DFT results

* C11b AlCr2 (space group I4/mmm): DFT (PBEsol) formation energy per atom -0.1 eV atom⁻¹ [lab value: formation enthalpy = -32.7 kJ/mol (C11)]
* trigonal AuNiPdSn (11-20) (space group P3m1), 8.0 Å film: WC (remark: doubtful: it includes the strain energy of another functional's geometry) surface formation energy 1.2 J/m²
* tetragonal O8Si2TaY (space group I-4m2), neutral Si monovacancy (V_Si) (site 2 of 2), 36-atom cell, from the pure elements: DFT (PBE) E_f 13.5 eV
* rhombohedral CSnTeZn (space group R3m), neutral Te antisite on the Zn site (Te_Zn), 28-atom cell: DFT (PBEsol) density of states within about 0.4 eV of the Fermi energy 0.253 states/eV per atom
* WGeSi, (001) film, about 12 Å thick ({110} on the underlying tetragonal axes), with Pt for the outermost Ge: DFT (PBE) density of states within about 0.2 eV of the Fermi energy 0.571 states/eV per atom
* WSSe (space group R3m), sheet, 1 layer: WC (remark: doubtful) electron affinity (EA) 3.4 eV
* GaSb-I, neutral Ga monovacancy (V_Ga), 32-atom cell, Sb-rich: PET-OMat-S+D3(BJ) (machine-learned potential) E_f 1.6 eV
* tetragonal Al6La (space group P4/nbm), Zr substitutional on La (Zr_La), 1 in 4: DFT (PBE) (remark: doubtful: it includes the strain energy of another functional's geometry) substitution energy 1.1 eV
* S12Se3TeZr8, free-standing 2D crystal: r2SCAN meta-GGA electron affinity (EA) 5.3 eV
* tetragonal InN4Sc3 (110) (space group P4/mmm), 9.1 Å film: r2SCAN+D3(BJ)-ATM electron affinity (EA) 2.6 eV
* HgTe (space group P3221), (10-10) surface, 6.9 Å film: DFT (PBE) VBM depth below vacuum 4.8 eV [lab value: HgTe (F-43m): ionisation energy = 5.5 eV (photoelectric threshold)]
* cubic CaO4Pt3 (space group Pm-3n), neutral Pt antisite on the Ca site (Pt_Ca), 32-atom cell: DFT (PBEsol) density of states within about 0.4 eV of the Fermi energy 0.393 states/eV per atom
* Cs2HfCl6 (space group Fm-3m), (111) surface, 5.9 Å film: HSE06@PBE electron affinity (EA) 1.9 eV
* tetragonal Ge2Pd2Sr (100) (space group I4/mmm), 4.4 Å film: r2SCAN meta-GGA density of states within about 0.2 eV of the Fermi energy 0.705 states/eV per atom
* zinc-blende AlP (110) (space group F-43m), 3.8 Å film: MACE-MPA-0 (machine-learned potential) surface formation energy 0.8 J/m²
* rhombohedral AsPSnZn (space group R3m), neutral Zn antisite on the Sn site (Zn_Sn), 28-atom cell: DFT (PBE) density of states within about 0.4 eV of the Fermi energy 0.218 states/eV per atom
* orthorhombic O4TaV (100) (space group Cmmm), 13.1 Å film: DFT (PBEsol) work function Φ 4.4 eV
* RbYCdAs2 (space group Cmc21), (010) surface, 22.5 Å film: DFT (PBEsol) average nearest-neighbor distance ⟨dNN⟩ 2.838 Å, distance between the top and bottom atomic planes of the slab 21.18 Å, separation of the closest pair of atoms 2.616 Å
* cubic RhTe2 (space group Pa-3), As substitutional on Te (As_Te), 1 in 16: DFT (PBEsol) density of states within about 0.4 eV of the Fermi energy 0.602 states/eV per atom
* trigonal AsBrCrLi (space group P3m1): DFT (PBE) a 3.688 Å, unit cell dimension c 6.632 Å
* molybdomenite (O3PbSe): HSE06@PBE calculated energy gap 3.9 eV [lab value: band gap = 3.17 eV]
* MgZnO2 (space group R3m), P substituting for O (next to 3 Mg and 1 Zn), under +3% of biaxial strain in the (0001) plane ({111} on the underlying cubic axes), 1 in 14: DFT (PBE) net μ_spin per cell 1 μ_B, largest single-site spin moment (m_max) 0.302 μ_B
* tetragonal OZn (space group P4_2/mnm), neutral Li in an interstitial position (Li_i), under +3% of biaxial strain in the (001) plane, 32-atom cell, O-rich: r2SCAN meta-GGA E_f -0.5 eV
* zinc-blende ZnSe (space group F-43m), (110) surface, 6.1 Å film: DFT (PBE) VBM depth below vacuum 5.7 eV [lab value: ionisation energy = 6.82 eV ((110) face)]
* trigonal Au2MgO4Si (space group P-3m1), neutral Au monovacancy (V_Au), 32-atom cell: DFT (PBE) average nearest-neighbor outward relaxation at the defect site -0.562 Å, maximum host-atom displacement 0.868 Å
* chalcopyrite InGaP2 (space group I-42d): vdW-DF2 calculated energy gap 1.2 eV [lab value: InGaP2 (phase not stated): band gap = 1.83 eV (p-type)]
* orthorhombic Si4TaTi (110) (space group F222), 6.2 Å film: AM05 calculated energy gap 0.0 eV
* cubic As3Ga4P (space group P-43m), S substitutional on P (S_P), 1 in 4: MACE-MPA-0+D3(BJ) (machine-learned potential) substitution energy -0.3 eV
* rhombohedral CrCl3 (space group R-3): r2SCAN+rVV10 a 5.950 Å, unit cell dimension c 17.15 Å, density 3.000 g/cm^3, average nearest-neighbor distance ⟨dNN⟩ 2.343 Å, average layer-to-layer distance 5.717 Å [lab value: a = 6 Å (FeCl3 type); CrCl3 (phase not stated): density = 2.8 g/cm³]
* monoclinic Hf3Mo2N4Ti3 (space group C2): r2SCAN meta-GGA atomic volume 14 Å3/atom
* orthorhombic Mg2O3Zn (space group Immm), In substitutional on Zn (In_Zn), 1 in 5: DFT (PBE) a 3.069 Å, unit-cell edge length b 4.326 Å, unit cell dimension c 9.225 Å, average nearest-neighbor distance at the 6-coordinate dopant site 2.240 Å, volumetric strain based on volume per atom 4.286 %
* body-centered cubic Mg: PET-OMAD-S (machine-learned potential) elastic constant C11 33.18 GPa, elastic constant C12 34.87 GPa, elastic constant C44 31.57 GPa